With SevenNet-0 (machine-learned potential), we obtain for an atomically thin sheet of SnSe (biaxial strain ε∥ = +2.4%) (remark: without LO-TO splitting) a maximum zone-center phonon frequency (no LO-TO splitting) of 158 cm^-1.
With revPBE, we obtain for rhombohedral GeTe (remark: without LO-TO splitting) a maximum zone-center phonon frequency (no LO-TO splitting) of 165 cm^-1. Experiment gives it a highest zone-centre phonon of 127 cm⁻¹ (rhombohedral ferroelectric, Raman scattering).
With PBE, we obtain for BaFCl (space group P4/nmm) (fixed BaFBr cell) (remark: without LO-TO splitting) a maximum zone-center phonon frequency (no LO-TO splitting) of 249 cm^-1.
With SevenNet-0 (machine-learned potential), we obtain for hcp Fe (space group P63/mmc) (ε_biax = +2.25% in the (10-10) plane) (remark: without LO-TO splitting) a maximum zone-center phonon frequency (no LO-TO splitting) of 142 cm^-1.
Calculations on In2Al3Sb2As3 (space group R3m) with MACE-MPA-0 (machine-learned potential) (remark: without LO-TO splitting) yield a maximum zone-center phonon frequency (no LO-TO splitting) of 329 cm^-1.
Calculations on Pb2SeTe (space group R-3m) (ε_biax = +1% in the (0001) plane) with PBE (remark: without LO-TO splitting) yield a maximum zone-center phonon frequency (no LO-TO splitting) of 116 cm^-1.
Calculations on VCoSi (space group F-43m) with SevenNet-l3i5 (machine-learned potential) (remark: without LO-TO splitting) yield a maximum zone-center phonon frequency (no LO-TO splitting) of 358 cm^-1.
With SevenNet-0 (machine-learned potential), we obtain for NaIO2Br2 (space group Cmcm) (remark: doubtful: it relaxed to a cell whose proportions differ from the given one's by over 8%; without LO-TO splitting) a maximum zone-center phonon frequency (no LO-TO splitting) of 889 cm^-1.